Calculated properties

anatase-type SnO2
functional: SCAN
electron effective mass m*: 0.24 m_e
experiment: SnO2 (P42/mnm): electron mass 0.3 m_e (density-of-states)

CoSnS3 in R3c, spins ferromagnetic
functional: LDA
magnetization M: 0.00 Bohr magnetons per atom

rocksalt PbSe in #225
functional: SevenNet-l3i5 (machine-learned potential)
V/N: 30.1 Å³ per atom
experiment: volume 28.45 Å³/atom (120 K, diffraction)

tetragonal KLiTe in #129, +3% biaxial strain in the (001) plane
functional: rev-vdW-DF2
electron effective mass m*: 0.21 m_e

AlB3N4 in C2/m, at 6 GPa
functional: r2SCAN+D3(BJ)
V/N: 8.6 Å³ per atom

tetragonal Cd2SeTe in #115
functional: LDA
V/N: 30.5 Å³ per atom

tetragonal ZrCuSi2 in #129, -3% biaxial strain in the (001) plane, other dimensions held
functional: r2SCAN
average nearest-neighbour interatomic distance: 2.482 Å
shortest Cu nearest-neighbour distance: 2.358 Å
longest Cu–neighbour distance in the first coordination sphere: 2.529 Å

rhombohedral Ag2ClI in #166
functional: PBEsol
orientationally averaged effective hole mass (harmonic average): 0.432 m_e

orthorhombic Tl2Ga2SeTe3 in #28
functional: PET-OMat-S (machine-learned potential)
ΔEf: -0.42 eV/atom

MnFeCoNi5 in Pmmm
functional: r2SCAN
calculated band-gap energy: 0.00 eV

orthorhombic Sc2AlN3 in #71, +3% biaxial strain in the (001) plane
functional: r2SCAN
V/N: 11.0 Å³ per atom

monoclinic Cd6TeS3Se2 in #8, +0.5% biaxial strain in the (001) plane
functional: PBE
electron effective mass m*: 0.08 m_e

In3GaSe4, sheet
functional: MS2
calculated band-gap energy: 1.97 eV

orthorhombic InGaN2 in #31, +2% biaxial strain in the (001) plane
functional: PBE
a-axis length: 3.454 Å
b: 6.064 Å
lattice parameter c: 5.411 Å
theoretical density: 6.228 g/cm3
average nearest-neighbour interatomic distance: 2.031 Å
shortest Ga nearest-neighbour distance: 1.974 Å

Ga2PSb in P4/mmm
functional: WC
N(E) within ~0.2 eV of EF: 0.533 states/eV per atom

rhombohedral SbAlNP in #160
functional: r2SCAN
ΔEf: -0.08 eV/atom